cubic YB6 [Pm-3m, #221], neutral yttrium vacancy (V_Y), supercell size: 28 atoms, chemical potential limit: Y-rich
functional: PBEsol
remark: doubtful: it includes the strain energy of another functional's geometry
formation energy E_f: 3.35 eV

zinc-blende BP [F-43m], (110) surface, 7.9 Å film
functional: SCAN
ionization potential (IP): 5.90 eV

Li3NbS4 [P-43m]
functional: PBE+D2
theoretical band gap: 2.76 eV

WMoSe4 [Pmma], sheet, 1 layer
functional: PBE+D3(BJ)
E_vac − E_CBM: 3.67 eV

Nb2Mo3 [C2/m], (100) surface, 13.1 Å film
functional: PET-MAD-S 1.6 (machine-learned potential)
surface formation energy: 2.89 J m⁻²

2H β-GaSe, iodine at the selenium position (I_Se), 1-in-16 doping, with +2.4% equibiaxial strain parallel to (0001)
functional: r2SCAN+D3(BJ)
remark: doubtful: it includes the strain energy of another functional's geometry
substitution energy E_sub: 1.43 eV

ScInN2 [Amm2], neutral In vacancy (site 3 of 3), 24-atom cell
functional: HSEsol
remark: doubtful: the moment doesn't fit the electron count, so bands are partly filled on this k-mesh
theoretical largest gap near E_F: 0.781 eV
theoretical HOMO-LUMO energy gap ΔE_HL: 0.000 eV
total magnetization of the cell: 1.748 μB
maximum spin magnetic moment on a single atom: 0.266 μB

γ-Si3N4 [Fd-3m, #227]
functional: PBEsol
cell parameter a: 7.746 Å
density ρ: 4.009 g/cc
average nearest-neighbor distance: 1.807 Å
average distance between Si and its 4 nearest neighbours: 1.846 Å
observed: a = 7.738 Å (spinel-type high-pressure modification), density = 3.93 g/cm³ (γ, powder, X-ray density, X-ray diffraction)

(11-20) rhombohedral LiBiO3 surface [R-3c, #167], t_film = 10.8 Å
functional: PBEsol
theoretical minimum vertical band gap: 0.195 eV
observed: bulk LiBiO3 (Pccn): band gap = 1.63 eV

hexagonal WMoTe4 [P-6m2, #187]
functional: LDA
theoretical largest gap near E_F: 0.738 eV
theoretical HOMO-LUMO energy gap ΔE_HL: 0.738 eV

(010) orthorhombic PtNiSi2 surface [Pmc2_1, #26], t_film = 17.4 Å
functional: PBEsol
DOS near E_F (about ±0.2 eV): 0.422 states/eV per atom

quartz (SiO2) [P3_221, #154], (0001) facet, t_film = 9.1 Å
functional: PBEsol
extent of the slab's atomic coordinates along the surface normal: 8.180 Å

(110) TiN surface, t_film = 5.9 Å
functional: LDA
remark: doubtful: it includes the strain energy of another functional's geometry
surface formation energy: 3.29 J m⁻²

HfTiTe4 [P-3m1], Ta substituting for Hf, 1 in 4
functional: PBE
DOS near E_F (about ±0.4 eV): 0.406 states/eV per atom

rhombohedral Ag2Al5 [R-3m, #166], neutral silver self-interstitial (Ag_i), 28-atom supercell
functional: vdW-DF-cx
DOS near E_F (about ±0.4 eV): 0.332 states/eV per atom

(001) rock-salt TiC surface, t_film = 4.3 Å
functional: r2SCAN
surface formation energy: 1.91 J m⁻²
observed: TiC (Fm-3m): mean surface energy = 1.19 J/m² (polycrystal)

In2SeS, arsenic at the selenium position (As_Se) in a sheet, substituted fraction x = 1/8
functional: WC
remark: doubtful: it includes the strain energy of another functional's geometry
substitution energy E_sub: 1.87 eV

rhombohedral Sb2Se2Te [R3m, #160], neutral selenium vacancy (V_Se) (3-fold site), (0001) biaxial strain ε = +3%, 35-atom cell, relative to the pure elements
functional: MACE-MPA-0+D3(BJ) (machine-learned potential)
formation energy E_f: 1.33 eV

Ga2AlPAs2 [I-4m2], (100) surface, 4.0 Å film
functional: HSE06@PBE
theoretical band gap: 2.43 eV

(010) orthorhombic Pb3GeSn2 surface [Imm2, #44], t_film = 7.0 Å
functional: PBEsol+D3(BJ)
WF: 4.37 eV

InGa2Al2Sb4As [Cm]
functional: PBE
average distance between Sb and its 4 nearest neighbours: 2.714 Å
average distance between As and its 4 nearest neighbours: 2.585 Å

β-Ga2O3 [C2/m], (100) surface, 11.9 Å film
functional: optB86b-vdW
E_vac − E_CBM: 4.93 eV
observed: electron affinity = 4 eV (single crystal, (100) face, photoemission spectroscopy)

half-Heusler LiCdP
functional: PBE
atomic volume: 19.2 Å³ per atom

monoclinic Co8IrAg2Cu [Pm, #6]
functional: PBE
remark: doubtful: it includes the strain energy of another functional's geometry
heat of formation: 0.23 eV/atom

monoclinic HfCoNiSi2 [C2/m, #12]
functional: PBEsol
DOS near E_F (about ±0.2 eV): 0.712 states/eV per atom

trigonal HfSSe [P3m1, #156], ultrathin sheet, 1-layer
functional: PBEsol
theoretical minimum vertical band gap: 1.525 eV

triclinic ZrSnGeSiO8 [P-1, #2]
functional: MACE-MPA-0 (machine-learned potential)
polycrystalline shear modulus in the Voigt-Reuss-Hill approximation: 104.5 GPa
Young's modulus E in the Hill approximation: 264.7 GPa
highest Gamma-point phonon wavenumber of the calculated cell: 774.3 1/cm

CdPO3, ultrathin sheet
functional: LDA
ionization potential (IP): 7.85 eV

rhombohedral BiSbSeTe2 [R3m, #160], ultrathin sheet, 1-layer
functional: PBE+D3(BJ)
energy of cleavage: 0.45 J m⁻²

tetragonal Sr2H2ClBr [P4mm, #99], selenium at the chlorine position (Se_Cl), substituted fraction x = 1/4
functional: PBEsol
total magnetization of the cell: 0.926 μB
maximum spin magnetic moment on a single atom: 0.227 μB

Pd, (10-10)-oriented film, approximately 9 Å thick
functional: r2SCAN
DOS near E_F (about ±0.2 eV): 1.591 states/eV per atom

monoclinic ScYAlN3 [Cc, #9]
functional: r2SCAN
conduction-band effective mass: 0.83 mₑ